Computed values

Within HSE, Co1 Na2 O3 (space group Cmcm, no. 63) is found to have a volume of 16 Å³ per atom.
Within GGA-PBEsol, Ag3Co(CN)6 (space group C2/m) is found to have a volume of 16 Å³ per atom.
As (space group P-3m1, no. 164) was studied in r²SCAN+rVV10, where its volume equals 24 Å³ per atom. Experiment gives As (R-3m) a volume of 21.30 Å³/atom (4 K, diffraction).
Cr5 Cs1 Te8 (space group C2/m, no. 12) was studied in r²SCAN, where its volume equals 28 Å³ per atom.
Within r²SCAN, Co3 Mn2 (space group I4/mmm, no. 139) is found to have a volume of 12 Å³ per atom.
F5 Y1 (space group Cmmm, no. 65) was studied in GGA-PBE, where its volume equals 15 Å³ per atom.
B4 Ca1 Ir4 Mg1 (space group F222, no. 22) was studied in r²SCAN, where its volume equals 14 Å³ per atom.
Cr1 P2 W1 (space group P63/mmc, no. 194) was studied in r²SCAN, where its volume equals 14 Å³ per atom.
RbSrLaI6 (space group P312) was studied in r²SCAN+rVV10, where its volume equals 50 Å³ per atom.
Within GGA-PBE, LaPdGe (space group P63/mmc) is found to have a volume of 23 Å³ per atom.
Within r²SCAN, B2 Co2 Sc1 W1 (space group Pmn21, no. 31) is found to have a volume of 11 Å³ per atom.
Zr3MoCdAl2 (space group Pmmm) was studied in r²SCAN, where its volume equals 19 Å³ per atom.
Within r²SCAN, padmaite (BiPdSe) is found to have a volume of 23 Å³ per atom.
LiNbSe2 (space group P31m) was studied in r²SCAN, where its volume equals 19 Å³ per atom.
Within r²SCAN, Fe9 O16 Si3 (space group C2, no. 5) is found to have a volume of 10 Å³ per atom.
Within r²SCAN, Co6 Ni1 Pd1 (space group P63/mmc, no. 194) is found to have a volume of 11 Å³ per atom.
Within GGA-PBE, Br3 Cs1 Mg1 (space group P63/mmc, no. 194) is found to have a volume of 35 Å³ per atom.
3R-Nb2CS2 was studied in r²SCAN+rVV10, where its volume equals 16 Å³ per atom. As measured, Nb2CS2 (R-3m) has a volume of 15.76 Å³/atom (diffraction).
Na1 P1 Zn1 (space group F-43m, no. 216) was studied in HSE, where its volume equals 19 Å³ per atom.
Cl3 Cr1 Cs1 (space group C2221, no. 20) was studied in r²SCAN+rVV10, where its volume equals 26 Å³ per atom. Experimentally, Cl3 Cr1 Cs1 (P63mc) has a volume of 28.38 Å³/atom (diffraction).
Within r²SCAN, N1 O1 Rb1 Si1 (space group Iba2, no. 45) is found to have a volume of 15 Å³ per atom.
Mn3 Ni1 Pt2 Sb3 (space group Imm2, no. 44) was studied in r²SCAN, where its volume equals 19 Å³ per atom.
Bi3 Ir1 Rh2 Zr3 (space group Cc, no. 9) was studied in r²SCAN+D4, where its volume equals 22 Å³ per atom.
Within GGA-PBE, Ca1 Sn1 (space group Pm-3m, no. 221) is found to have a volume of 29 Å³ per atom.